DFT results

Calculations on CdZn4Se5 (I-4m2) with GGA-PBE yield a lattice constant a of 4.112 Å, a lattice constant c of 29.29 Å, a density of 5.157 g/cm³, a mean distance to the nearest neighbour of 2.508 Å, a shortest distance from Zn to its first shell of neighbours of 2.488 Å and a longest distance from Zn to its first shell of neighbours of 2.494 Å. With PET-OMat-S (machine-learned potential), we obtain for monoclinic Pt$_3$PdGeSi$_3$ (Pm, #6) ([010] axis strained uniaxially by +2%) a volume of 16 Å³ per atom. With GGA-PBEsol, we obtain for rhombohedral ordered Mg$_{0.75}$Zn$_{0.25}$Se (R$\bar{3}$m, #166) a lattice constant a of 3.823 Å, a lattice constant c of 37.45 Å, a density of 4.772 g/cm³ and a mean distance to the nearest neighbour of 2.692 Å. Calculations on trigonal ordered W$_{0.5}$Mo$_{0.5}$S$_2$ (P$\bar{3}$m1, #164) (+1.5% (0001) biaxial strain, out-of-plane dimension fixed) with PBE+D3(BJ) yield a calculated band gap of 0.7 eV. Measurements on unstrained W0.5Mo0.5S2 (alloy, P63/mmc) find a band gap of 1.4 eV (photoluminescence at ambient conditions). Calculations on Ir2Cu (I4/mcm) with GGA-PBEsol yield a lattice constant a of 6.117 Å, a lattice constant c of 4.316 Å, a density of 18.43 g/cm³, a mean distance to the nearest neighbour of 2.394 Å, a shortest distance from Ir to its first shell of neighbours of 2.512 Å and a longest distance from Ir to its first shell of neighbours of 2.819 Å. With PBE+D3(BJ), we obtain for 1T-SnSe$_2$ (P$\bar{3}$m1, #164) (ε$_{biax}$ = +1.2% in the (0001) plane) a calculated smallest direct gap of 0.544 eV. In experiments on unstrained SnSe2 (P-3m1), the smallest direct gap is 1.62 eV (optical measurement). With SevenNet-0 (machine-learned potential), we obtain for rhombohedral PbFe$_2$ZrO$_6$ (R3, #146) ([0001] axis strained uniaxially by +1%) a volume of 13 Å³ per atom. Calculations on monoclinic CoPd$_2$NiGe$_4$ (Pm, #6) (ε$_{biax}$ = -0.5% in the (001) plane) with GGA-PBE yield a density of states within about 0.2 eV of the Fermi level of 0.331 states/eV per atom, an energy relative to the unstrained cell of 0.515 meV/atom and a mean in-plane stress, positive in tension of -1.028 GPa. With GGA-PBE, we obtain for tetragonal Sr$_3$Ru$_2$SnO$_9$ (P4/mmm, #123) (+2% (110) biaxial strain, out-of-plane dimension fixed) a calculated band gap of 0.0 eV. Calculations on tetragonal LaBiAl$_2$O$_6$ (P4/mmm, #123) with LAK yield a volume of 11 Å³ per atom. Calculations on rock-salt BaS ([110] axis strained uniaxially by -1%) with PET-OMAD-S (machine-learned potential) yield a lowest optical phonon at the zone centre (negative if imaginary) of 141.7 cm⁻¹. Calculations on tetragonal Ti$_4$CP (I$\bar{4}$m2, #119) with GGA-PBEsol yield a density of states within about 0.2 eV of the Fermi level of 0.802 states/eV per atom. Calculations on ScBiAl2O6 (R3) (+1.6% uniaxial strain along [1-100]) with GGA-PBE yield an electron effective mass of 0.64 electron masses. With GGA-PBE, we obtain for cubic MgCr$_4$O$_8$ (F$\bar{4}$3m, #216) (non-spin-polarized) an energy relative to the ferromagnetic start of 493.1 meV per Cr atom. With GGA-PBE, we obtain for Al3NP2 (P3m1) (-3% biaxial strain in the (0001) plane) a volume of 16 Å³ per atom. Calculations on MnAsO4F (Pnma) with PBE+U yield a formation energy of -1.8 eV per atom. With rVV10, we obtain for WSnTe4 (P3m1) a volume of 30 Å³ per atom. Calculations on tetragonal ordered BaZr$_{0.5}$Ti$_{0.5}$O$_3$ (P4mm, #99) (ε$_{biax}$ = +1% in the (001) plane) with GGA-PBE yield a lattice constant a of 5.868 Å, a lattice constant c of 4.215 Å, a density of 5.832 g/cm³, a mean distance to the nearest neighbour of 2.167 Å, a shortest distance from O to its first shell of neighbours of 1.803 Å and a longest distance from O to its first shell of neighbours of 2.138 Å. Calculations on WC-type NbN with revPBE yield a density of states within about 0.2 eV of the Fermi level of 0.109 states/eV per atom. With PET-OMat-S (machine-learned potential), we obtain for wurtzite CuI (P63mc) a volume of 28 Å³ per atom. In experiments on it, the volume is 28.51 Å³/atom (diffraction). With PET-OMat-S (machine-learned potential), we obtain for rhombohedral CrFe$_3$Si$_4$ (R3, #146) (remark: without LO-TO splitting) a highest zone-center phonon of 468 cm⁻¹. With GGA-PBE, we obtain for tetragonal Pb$_2$NiWO$_6$ (I4/m, #87) a volume of 13 Å³ per atom. With r2SCAN+D3(BJ), we obtain for orthorhombic SnReS$_2$Te$_2$ (Pmn2$_1$, #31) a volume of 25 Å³ per atom. Calculations on tetragonal BaSnNb$_2$O$_6$ (P4/mmm, #123) with MACE-MPA-0 (machine-learned potential) yield a volume of 14 Å³ per atom.